NbCoPd (space group Imm2, orthorhombic) by HSE06 hybrid DFT (remark: doubtful) -> V/N 14 Å³/atom
In$_{4}$GaSb$_{5}$ (space group I$\bar{4}$, tetragonal) by r²SCAN+D3(BJ) -> V/N 33 Å³/atom
CaScAu$_{2}$Ga$_{2}$ (space group P$\bar{3}$m1, trigonal), at 2 gigapascals by PET-OMAD-S (machine-learned potential) -> V/N 19 Å³/atom
LaCu$_{2}$BiO$_{2}$Se$_{2}$ (space group P4mm, tetragonal) by DFT-LDA -> V/N 17 Å³/atom
Cu2MgSiSe2Te2 (space group C2) by DFT-LDA -> V/N 24 Å³/atom
Ba$_{4}$Hf$_{3}$SnO$_{12}$ (space group P4/mmm, tetragonal) by DFT (PBEsol) -> V/N 14 Å³/atom
VMoSSe3 (space group P3m1) by r²SCAN+rVV10 -> V/N 20 Å³/atom
Ti$_{2}$SiAsTe$_{2}$ (space group P$\bar{4}$m2, tetragonal) by rVV10 -> V/N 22 Å³/atom
MgZnO$_{2}$ (space group P$\bar{3}$m1, trigonal), uniaxially strained by +1% along [0001] by DFT-LDA -> V/N 9 Å³/atom
MnAl$_{2}$S$_{2}$Se$_{2}$ (space group P1, triclinic) by HSE06 hybrid DFT -> V/N 24 Å³/atom
Na2Bi2O2SSe (space group P4mm), +1.5% uniaxial strain along [001] by DFT (PBEsol) -> V/N 19 Å³/atom
LaPtAuIn (space group R3m) by AM05 -> V/N 22 Å³/atom
YScIn2N4 (space group P4mm) by HISS -> V/N 13 Å³/atom
Ca2AlNbO6 (space group I4/m) by HSE06 hybrid DFT -> V/N 11 Å³/atom
NiIn2 (space group Fm-3m) by SevenNet-l3i5 (machine-learned potential) -> V/N 20 Å³/atom
AgInGeTe$_{3}$S (space group P1, triclinic) by PET-OMat-S (machine-learned potential) -> V/N 33 Å³/atom
LuAlCl$_{6}$ (space group C2, monoclinic) by optB88-vdW -> V/N 25 Å³/atom
gamma′-NbCo$_{3}$ by r2SCAN meta-GGA -> V/N 12 Å³/atom
SrZn2P2 (space group I4/mmm) by TM -> V/N 19 Å³/atom
Sr$_{2}$Au$_{3}$Si (space group Pmm2, orthorhombic) by DFT (PBEsol) -> V/N 24 Å³/atom
As$_{2}$OSe$_{2}$ (space group C2/m, monoclinic) by HSE06+D3(BJ) -> V/N 20 Å³/atom
TaVCN (space group P63mc) by AM05 -> V/N 10 Å³/atom
iron monoboride (space group Cmcm, orthorhombic) by HSE12s (remark: doubtful) -> V/N 9 Å³/atom [observed: FeB (Pnma): volume = 8.23 Å³/atom (300 K, diffraction)]
Rb$_{2}$ThSnS$_{4}$ (space group P2/m, monoclinic) by PET-MAD-S 1.6 (machine-learned potential) -> V/N 30 Å³/atom